Computed values

triclinic KNaI2Cl4 [P-1]
functional: r²SCAN+D4
direction-averaged optical dielectric constant: 3.137
static refractive index n(0) averaged over directions: 1.771

trigonal HfSi5C4Ge2 [P3m1]
functional: r2SCAN meta-GGA
remark: without LO-TO splitting
highest Γ-point phonon frequency: 872 cm⁻¹

orthorhombic RuPdO4 [Cmmm]
functional: HSE06 hybrid DFT
remark: doubtful: the run may have ended in a false, metastable or unconverged electronic or spin state
density of states within about 0.4 eV of the Fermi energy: 0.217 states/eV per atom

In6N3PAs2 [P31m]
functional: DFT (PBEsol)
elastic stiffness c33: 155.7 GPa
elastic stiffness c44: 22.59 GPa
polycrystalline Poisson's ratio ν (Hill average): 0.352
empirical-model Hv: 3.962 GPa
polycrystalline longitudinal elastic wave velocity vl: 4.354 km s⁻¹
speed of sound (shear waves, polycrystal): 2.082 km s⁻¹

monoclinic lanthanum orthoniobate [P2_1/c]
functional: PBEsol0
calculated minimum direct energy gap: 4.266 eV
experiment: LaNbO4 (monoclinic fergusonite, C2/c): band gap = 4.35 eV (powder, UV-vis diffuse reflectance)

trigonal Al2Tl2SSe3 [P3m1]
functional: WC
volume: 22.4 Å³ per atom

tetragonal ZnNi4AlP [P4/mmm]
functional: DFT (PBEsol)
bulk resistivity at room temperature: 17.0 μΩ-cm

tetragonal Al5P4As [I-4m2]
functional: PET-OMAD-S+D3(BJ) (machine-learned potential)
elastic stiffness c44: 54.20 GPa
polycrystalline Poisson's ratio ν (Hill average): 0.291
empirical-model Hv: 6.174 GPa
polycrystalline longitudinal elastic wave velocity vl: 7.143 km s⁻¹
speed of sound (shear waves, polycrystal): 3.879 km s⁻¹
elastic Debye temperature θD: 471.6 K

trigonal YSc4InN6 [P3m1]
functional: DFT (PBEsol)
elastic stiffness c13: 98.91 GPa
elastic stiffness c33: 390.6 GPa
elastic stiffness c44: 117.5 GPa
polycrystalline Poisson's ratio ν (Hill average): 0.228
polycrystalline longitudinal elastic wave velocity vl: 8.295 km s⁻¹
speed of sound (shear waves, polycrystal): 4.923 km s⁻¹

cubic Mg2NiIr [Fm-3m]
functional: DFT (PBEsol)
remark: without LO-TO splitting
highest Γ-point phonon frequency: 339 cm⁻¹

hexagonal FeIn [P6/mmm]
functional: DFT (PBEsol)
density of states within about 0.2 eV of the Fermi energy: 0.704 states/eV per atom
degree of spin polarisation around EF: -43.02 %
largest on-site spin moment: 2.051 μB

Sr2MgZn [P4/mmm], +1.12% shear strain between [100] and [001]
functional: HSE06 hybrid DFT
lowest zone-center optical phonon frequency (negative if imaginary): 75.38 cm⁻¹

tetragonal Zr3Sc3Ru2Pt4 [I4/mmm]
functional: MACE-MPA-0 (machine-learned potential)
formation energy from the elements: -0.95 eV atom⁻¹

rhombohedral In3GaAlN5 [R3m], (10-10) biaxial strain, ε = +3%
functional: GW (G0W0 from HSE06)
calculated Eg: 0.86 eV

beta-molybdenum monoboride [Cmcm], +1% biaxial strain in (010), no Poisson relaxation
functional: HSE06 hybrid DFT
density of states within about 0.2 eV of the Fermi energy: 0.343 states/eV per atom
mean Fermi velocity ⟨vF⟩: 7.363 10⁵ m/s
energy difference ΔE with respect to the unstrained lattice: 4.815 meV per atom
direction-averaged in-plane stress σip (positive for tension): 7.574 GPa

CdZnTe2 [R3m]
functional: bond-order (force field)
volume: 30.7 Å³ per atom

orthorhombic Mo3WIr2Cu2 [C222]
functional: r2SCAN meta-GGA
average distance between Mo and its 12 nearest neighbours: 2.725 Å

V2Mo3 [R-3m]
functional: r2SCAN meta-GGA
density of states within about 0.2 eV of the Fermi energy: 0.585 states/eV per atom

InAg [P63/mmc]
functional: rev-vdW-DF2
lowest zone-center optical phonon frequency (negative if imaginary): 88.39 cm⁻¹

TaWCo4 [Cmmm], on the lattice of TaWMo4
functional: DFT (PBEsol)
net magnetic moment μ: 0.41 Bohr magnetons per atom

monoclinic CdSnAsSb [Cm]
functional: HSE06 hybrid DFT
calculated Eg: 0.00 eV

rhombohedral MnCr2SnO6 [R3]
functional: HISS
calculated Eg: 4.53 eV

trigonal HgCd2SSe2 [P3m1]
functional: DFT-LDA
formation energy from the elements: -0.47 eV atom⁻¹

monoclinic Rb2CaCd2O4 [C2/m]
functional: HSE06 hybrid DFT
conduction-band effective mass: 0.43 m_0

monoclinic Mg3Zn2S5 [C2/m]
functional: r2SCAN meta-GGA
lowest zone-center optical phonon frequency (negative if imaginary): 56.51 cm⁻¹
direction-averaged optical dielectric constant: 6.123
static refractive index n(0) averaged over directions: 2.475

monoclinic N2SeS2O2 [C2/c], P = 0.5 GPa
functional: r²SCAN+D3(BJ)
maximum first-shell Se–neighbour separation r_max: 1.813 Å
(V − V0)/V0: -3.546 %

orthorhombic V6Mo3Al2Zn [Immm]
functional: vdW-DF-cx
calculated Eg: 0.00 eV

trigonal PbSi2CGe2 [P3m1], (11-20) biaxial strain, ε = +2%
functional: DFT (PBEsol)
lowest zone-center optical phonon frequency (negative if imaginary): 57.20 cm⁻¹

monoclinic RbFeSe2 [C2/c]
functional: HSE06 hybrid DFT
volume: 31.7 Å³ per atom

BiSb3S4Se2 [Cm]
functional: HSE06+D3(BJ)
volume: 24.4 Å³ per atom

orthorhombic Ag2BrCl [Cmmm]
functional: AM05
volume: 29.2 Å³ per atom

tetragonal BaMg3Te4 [P4/mmm]
functional: TASK
conduction-band effective mass: 0.27 m_0